Simulation summary

HfSi3C2Ge2 in No. 156, at 6 GPa by rev-vdW-DF2 → lattice constant a 3.029 Å, lattice constant c 14.54 Å, density 6.210 g/cm³, mean distance to the nearest neighbour 2.124 Å, mean distance from the Hf site to its first shell of neighbours 2.169 Å
NbCr2As12 in C2/c by PBE → lattice constant a 17.51 Å, lattice constant b 6.289 Å, lattice constant c 11.51 Å, β of the conventional cell 115.3 °
α-manganese(III) oxide in No. 206 by PBEsol → lattice constant a 9.382 Å, density 5.079 g/cm³, mean distance to the nearest neighbour 1.916 Å, shortest distance from Mn to another atom 1.910 Å [measured: a = 9.411 Å (bixbyite, 298 K, X-ray diffraction), density 4.82 g/cm³ (specific gravity)]
Al2PAs in P3m1, +3% biaxial strain in the (0001) plane by PBE → lattice constant a 4.082 Å, lattice constant c 6.429 Å, density 2.861 g/cm³, mean distance to the nearest neighbour 2.438 Å, shortest distance from As to its first shell of neighbours 2.493 Å, longest distance from As to its first shell of neighbours 2.497 Å
Ti5HfN6 in No. 10 by PBEsol → lattice constant a 5.224 Å, lattice constant b 3.019 Å, lattice constant c 7.367 Å, density 7.172 g/cm³, mean distance to the nearest neighbour 2.103 Å, β of the conventional cell 90.02 °
Te in Pmma by PBE → lattice constant a 9.070 Å, lattice constant b 3.187 Å, lattice constant c 4.511 Å, density 6.501 g/cm³ [measured: Te (hexagonal-rhombohedral, P3121): density 6.24 g/cm³ (293 K)]
manganese mononitride (MnN) in No. 139 by PBEsol → lattice constant a 2.903 Å, lattice constant c 4.048 Å, density 6.711 g/cm³, mean distance to the nearest neighbour 2.024 Å [measured: a = 2.994, c = 4.175 Å (synchrotron powder X-ray diffraction)]
ordered Hf0.75Zr0.25O2 in No. 25, (010) biaxial strain, ε = -1.5% by PBEsol → lattice constant a 3.518 Å, lattice constant b 7.230 Å, lattice constant c 5.091 Å, density 9.677 g/cm³, mean distance to the nearest neighbour 2.063 Å, shortest distance from Zr to its first shell of neighbours 2.060 Å
Ga5Al5C6As2 in P3m1, +0.5% biaxial strain in the (0001) plane by PBEsol → lattice constant a 3.505 Å, lattice constant c 24.11 Å, density 4.566 g/cm³, mean distance to the nearest neighbour 2.080 Å, shortest distance from Ga to its first shell of neighbours 1.986 Å, longest distance from Ga to its first shell of neighbours 2.402 Å
Al5Co3 in No. 6, (001) biaxial strain, ε = +1% by PBEsol → lattice constant a 4.316 Å, lattice constant b 2.791 Å, lattice constant c 8.723 Å, density 5.080 g/cm³, mean distance to the nearest neighbour 2.422 Å, shortest distance from Al to its first shell of neighbours 2.358 Å
TiMg2GeO6 in No. 146 by PBE → lattice constant a 5.063 Å, lattice constant c 13.92 Å, density 4.274 g/cm³, mean distance to the nearest neighbour 1.918 Å, shortest distance from Mg to its first shell of neighbours 2.053 Å, longest distance from Mg to its first shell of neighbours 2.196 Å
Al2Nb3Hf3C4 in No. 156 by r²SCAN → lattice constant a 3.216 Å, lattice constant c 19.14 Å, density 8.878 g/cm³, mean distance to the nearest neighbour 2.332 Å, shortest distance from Al to its first shell of neighbours 2.867 Å, longest distance from Al to its first shell of neighbours 3.216 Å
VTiZrN in No. 187, (0001) biaxial strain, ε = -2% by PBEsol → lattice constant a 2.949 Å, lattice constant c 14.41 Å, density 6.243 g/cm³, mean distance to the nearest neighbour 2.303 Å, shortest distance from Zr to its first shell of neighbours 2.228 Å, longest distance from Zr to its first shell of neighbours 2.228 Å
AlGaB2N4 in No. 156, at 2 GPa by PBE+D3(BJ) → lattice constant a 2.604 Å, lattice constant c 13.27 Å, density 3.715 g/cm³, mean distance to the nearest neighbour 1.744 Å, shortest distance from N to its first shell of neighbours 1.504 Å, longest distance from N to its first shell of neighbours 2.098 Å
selenium (Se) in No. 12 by PBE+D3(BJ) → lattice constant a 6.727 Å, lattice constant b 3.795 Å, lattice constant c 5.162 Å, density 5.972 g/cm³, mean distance to the nearest neighbour 2.665 Å, β of the conventional cell 91.18 ° [measured: Se (P3121): density 4.809 g/cm³ (299 K)]
chalcopyrite MgSiN2 in I-42d, -0.5% uniaxial strain along [001] by PBEsol → lattice constant a 4.618 Å, lattice constant c 7.951 Å, density 3.150 g/cm³, mean distance to the nearest neighbour 1.839 Å, shortest distance from Mg to its first shell of neighbours 2.098 Å, longest distance from Mg to its first shell of neighbours 2.098 Å [measured: unstrained MgSiN2 (Pna21): density 3.14 g/cm³ (ceramic, 300 K)]